First-principles data

Formula; Space group; System; Theory; Remark; Top optical phonon [cm⁻¹]; measured
Bi₂OS₂; #129; -3% isotropic strain within the (110) plane; HSE06+D3; without LO-TO splitting; 511; -
Ba₃O₉SrTa₂; #164; -1.2% isotropic strain within the (101̄0) plane; HSE; without LO-TO splitting; 859; -
Mg₂Se₃Sn₂Te; #8; -; r²SCAN; without LO-TO splitting; 238; -
B3 AlAs; -; +1% isotropic strain within the (111) plane; GGA-PBEsol; without LO-TO splitting; 350; unstrained AlAs (zinc blende, F-43m): highest zone-centre phonon 363 cm⁻¹ (Raman)
RuCuBi2O6; R3; -; r²SCAN; "not the ground state; doubtful; without LO-TO splitting"; 585; -
Cd₃S₃TeZn; #6; +1% isotropic strain within the (010) plane; MACE-MPA-0+D3(BJ) (machine-learned potential); without LO-TO splitting; 280; -
Ru₂Si; #225; -; GGA-PBEsol; without LO-TO splitting; 405; -
BeMg₂Se₄Zn; #121; -; GGA-PBEsol; without LO-TO splitting; 464; -